{"compound": "2H-ZnS", "system": "-1% biaxial strain in the (10-10) plane", "experimental value": "unstrained ZnS (2H, P63mc): band gap 3.91 eV (2 K, gap at Gamma)", "method": "HSE", "theoretical band gap [eV]": 3.35}
{"compound": "Hf3STe2Se3", "space_group": "P1, #1", "method": "HSEsol", "theoretical band gap [eV]": 0.71}
{"compound": "InSeO3F", "space_group": "P21/m, #11", "method": "optB88-vdW", "theoretical band gap [eV]": 2.90}
{"compound": "VZr3C4", "space_group": "Cmmm, #65", "system": "on the lattice of Zr3TaC4", "method": "GGA-PBEsol", "theoretical band gap [eV]": 0.00}
{"compound": "Pt3Ir3Nb2", "space_group": "Fmmm, #69", "method": "HISS", "density of states within about 0.4 eV of the Fermi level [states/eV per atom]": 0.361, "highest zone-centre vibration of the computed cell [cm⁻¹]": 207.2, "energy of mixing from NbIr3 and NbPt3 in the Pm-3m structure [meV/atom]": 5.975}
{"compound": "Hf2CdCaO6", "space_group": "Imm2, #44", "method": "r²SCAN", "remark": "without LO-TO splitting", "highest zone-center phonon [cm⁻¹]": 803}
{"compound": "BaP2O6", "space_group": "P-31m, #162", "method": "r2SCAN+D4", "remark": "doubtful", "hole mass (harmonic mean over directions) [m_e]": 7.868}
{"compound": "W2ZrS5Se", "space_group": "Cm, #8", "system": "at 3 GPa", "method": "r2SCAN+rVV10", "longest distance from Zr to its first shell of neighbours [Å]": 2.646, "change in volume [%]": -6.147}
{"compound": "B4 MgS", "system": "started as wurtzite", "method": "HSE", "theoretical band gap [eV]": 4.56}
{"compound": "SnGa2Rh2", "space_group": "P-3m1, #164", "method": "GGA-PBEsol", "remark": "without LO-TO splitting", "highest zone-center phonon [cm⁻¹]": 238}
{"compound": "InAlB2P4", "space_group": "Pmm2", "system": "at 10 GPa", "method": "HSE", "longest distance from B to its first shell of neighbours [Å]": 2.023, "change in volume [%]": -7.466}
{"compound": "LaSrGe4", "space_group": "I-4m2, #119", "method": "HISS", "theoretical band gap [eV]": 0.00}
{"compound": "Al3Mo8B", "space_group": "P422, #89", "method": "BLYP", "remark": "doubtful: it includes the strain energy of another functional's geometry", "formation energy [eV per atom]": 0.03}
{"compound": "VNi2Al", "space_group": "Fm-3m", "method": "MACE-MPA-0 (machine-learned potential)", "volume [Å³ per atom]": 12.1}
{"compound": "GaSbNAs", "space_group": "Pmn21, #31", "method": "OFR2", "theoretical band gap [eV]": 0.00}
{"compound": "YSc2In2N5", "space_group": "Cm", "method": "MACE-MPA-0 (machine-learned potential)", "volume [Å³ per atom]": 12.8}
{"compound": "TaRu2Pt", "space_group": "I-4m2", "method": "GGA-PBEsol", "phonon-limited resistivity at 300 K [μΩ cm]": 17.8}
{"compound": "Zn2Ti2C", "space_group": "R-3m, #166", "method": "r²SCAN", "formation energy [eV per atom]": -0.49}
{"compound": "VFeIrPt", "space_group": "Pmmm", "method": "GGA-PBEsol", "remark": "doubtful", "formation energy [eV per atom]": -0.41}
{"compound": "rock salt InAs", "experimental value": "InAs (F-43m): band gap 0.36 eV", "method": "SCAN+rVV10", "theoretical band gap [eV]": 0.00}
{"compound": "Mg2SiO4", "space_group": "Fd-3m", "system": "-1.2% biaxial strain in the (001) plane", "method": "optB88-vdW", "energy relative to the unstrained cell [meV/atom]": 2.508, "mean in-plane stress, positive in tension [GPa]": -4.473}
{"compound": "ZnAuSrBa", "space_group": "R3m, #160", "method": "SevenNet-l3i5 (machine-learned potential)", "shear modulus (Hill average) [GPa]": 5.17, "Young's modulus (Hill average) [GPa]": 13.65, "elastic constant C11 [GPa]": 55.54, "elastic constant C12 [GPa]": 30.63, "elastic constant C13 [GPa]": 1.67, "elastic constant C33 [GPa]": 5.26}
{"compound": "TaTlCsSI5", "space_group": "Imm2, #44", "method": "HSE", "density [g/cm³]": 5.030, "mean distance to the nearest neighbour [Å]": 2.900, "lattice constant a [Å]": 7.961, "lattice constant b [Å]": 8.188, "lattice constant c [Å]": 12.00, "mean distance from Cs to its 12 nearest neighbours [Å]": 4.116}
{"compound": "VTiS2Se2", "space_group": "P-3m1, #164", "method": "r2SCAN+D3(BJ)+SOC", "density of states within about 0.2 eV of the Fermi level [states/eV per atom]": 0.340, "largest spin moment on one atom [μB]": 1.276, "largest orbital moment on one atom, in size [μB]": 0.022}